DFT results

(10-10) wurtzite MgTe surface, 15.8 Å film by LDA → ionization energy 6.11 eV
MnP-type CrP (space group Pnma) by GGA-PBEsol → D(E) averaged from about 0.2 eV below to about 0.2 eV above E_F 0.885 states/eV per atom
TiSnSe4 (space group P-3m1), Nb substituting for Ti, under +1% of biaxial strain in the (0001) plane, 1 in 4 by LDA (remark: doubtful: it includes the strain energy of another functional's geometry) → substitutional energy 1.00 eV
Sb2Se3 (space group Pnma), sheet, 1 layer by PBE+D3(BJ) → ionization energy 5.17 eV; vs experiment: Sb2Se3 (orthorhombic, Pbnm setting, Pnma): ionisation energy 5.13 eV ((100) face, XPS valence band edge and secondary electron cut-off)
orthorhombic Y3Sb2As (space group Immm, orthorhombic) by GGA-PBEsol → calculated bandgap 0.00 eV
Cu3Sn (space group P63/mmc) by GGA-PBEsol → D(E) averaged from about 0.2 eV below to about 0.2 eV above E_F 0.257 states/eV per atom
(110) chalcopyrite LiGaTe2 surface, 4.5 Å film by GGA-PBE → calculated bandgap 2.13 eV; vs experiment: bulk LiGaTe2 (chalcopyrite, I-42d): band gap 2.31 eV
(111) cubic Li2O surface (space group Fm-3m, cubic), 7.9 Å film by LDA (remark: doubtful: it includes the strain energy of another functional's geometry) → γ_surf 0.84 J m-2
orthorhombic Ga4NAs2Sb (space group Pmm2, orthorhombic), substitutional lead on the gallium site (next to 2 N), 1 in 16 by r²SCAN → D(E) averaged from about 0.4 eV below to about 0.4 eV above E_F 0.084 states/eV per atom
2H-SiC (space group P63mc), (10-10) surface, 5.4 Å film, hydrogen-capped by GGA-PBE → conduction band minimum below the vacuum level 1.63 eV
(010) orthorhombic FeCoB2 surface (space group Pmc21, orthorhombic), 3.9 Å film by GGA-PBE → γ_surf 2.77 J m-2
rock-salt TaC (space group Fm-3m), (001) surface, 6.7 Å film by GGA-PBEsol → nearest-neighbor distance averaged over all atoms 2.152 Å, film thickness (nucleus to nucleus) 4.616 Å, minimum nearest-neighbour distance 2.075 Å